Crystal	Space group	Case	Method	Remark	Result	experiment
CoNi₃Si₈	R3̄m	+3.38% shear strain between [1-100] and [11-20]	DFT (LDA)	-	density of states within about 0.4 eV of the Fermi level 0.208 states/eV per atom; energy relative to the unstrained cell 3.839 meV/atom; shear stress 2.936 GPa	-
SrSnBr₄	P4/nmm	-	r2SCAN+rVV10	-	volume 31.1 Å³/atom	-
HgZn₂S₃	P3m1	-1% biaxial strain in the (0001) plane	DFT-PBEsol	-	computed smallest direct gap 0.318 eV	-
SnGeSiN₄	Pm	-	DFT-PBEsol	-	lattice constant a 7.949 Å; lattice constant b 3.124 Å; lattice constant c 8.101 Å; density 5.135 g/cm³; mean distance to the nearest neighbour 1.828 Å; β of the conventional cell 117.7 °	-
KPtS₆I	P312	-1.5% biaxial strain in the (10-10) plane	DFT-PBEsol	-	lattice constant c 7.285 Å; density 3.868 g/cm³; mean distance to the nearest neighbour 2.447 Å; shortest distance from Pt to its first shell of neighbours 2.340 Å; longest distance from Pt to its first shell of neighbours 2.347 Å; strain normal to the (10-10) plane 1.285 %	-
rutile GeO₂	P4₂/mnm	-	RPBE	-	volume 10.2 Å³/atom	volume = 9.21 Å³/atom (diffraction)
Cr₂Tl	I4/mmm	+0.5% uniaxial strain along [001]	DFT-PBE	without LO-TO splitting	highest zone-center phonon 324 cm-1	-
FePtPdNi	Pmmm	-1.5% biaxial strain in the (010) plane	DFT (LDA)	-	volume 12.5 Å³/atom	-
cubic perovskite SrTiO₃	-	-	PBE0	-	computed band gap 3.98 eV	band gap = 3.2 eV (powder, photoelectrochemical photocurrent spectrum)
TiSiO₄	R3̄m	-	DFT-PBEsol	-	computed smallest direct gap 3.235 eV	-
Ag₂O₃	Pn3̄m	-	DFT-PBEsol	-	computed band gap 0.00 eV	-
Mn2BiCl	P4mm	-	HSEsol	-	computed band gap 0.00 eV	-
In₅AlSb₄As₂	Cm	-	DFT-PBEsol	doubtful	shear modulus (Hill average) 20.11 GPa; Young's modulus (Hill average) 52.92 GPa; Poisson's ratio (Hill average) 0.316; Vickers hardness (empirical estimate) 3.037 GPa; longitudinal speed of sound in a polycrystal 3.698 km/s; transverse speed of sound in a polycrystal 1.919 km/s	-
Pb₃SnTi₂O₉	Cm	-	SevenNet-l3i5+D3(BJ) (machine-learned potential)	-	lowest optical phonon at the zone centre (negative if imaginary) -35.64 cm⁻¹	-
Cs₃Bi	Fm3̄m	at 2 GPa	MACE-MPA-0 (machine-learned potential)	-	volume 44.6 Å³/atom	-
MnTiAsBi	P3m1	-	DFT (LDA)	-	magnetic moment 0.92 μB/atom	-
SnGeTe₂	Cm	+0.75% biaxial strain in the (001) plane	PET-OMat-S (machine-learned potential)	-	volume 31.1 Å³/atom	-
Si₂N₂O	Cmc2₁	-1% uniaxial strain along [100]	DFT-PBE	-	energy relative to the unstrained cell 1.109 meV/atom; uniaxial stress, positive in tension -2.740 GPa	-
antifluorite Na₂S	-	-1.6% biaxial strain in the (001) plane	RPBE	-	energy relative to the unstrained cell 2.308 meV/atom; mean in-plane stress, positive in tension -0.929 GPa	-
InBSb₂	P4̄m2	-	PET-OMAD-S (machine-learned potential)	-	lowest optical phonon at the zone centre (negative if imaginary) 74.12 cm⁻¹	-
R8 Si	R3̄	+1% uniaxial strain along [0001], other dimensions held	DFT (r2SCAN)	without LO-TO splitting	highest zone-center phonon 473 cm-1	unstrained Si (Fd-3m): highest zone-centre phonon = 520 cm⁻¹ (Raman scattering)
AlB2-type WB2	P6/mmm	-	BLYP	-	density of states within about 0.2 eV of the Fermi level 0.548 states/eV per atom	-
C₃Si₅	R3m	-	GFN1-xTB (tight binding)	-	volume 13.6 Å³/atom	-
K₂Hg₂BiSb	P6̄m2	-	DFT-PBEsol	-	formation energy -0.33 eV/atom	-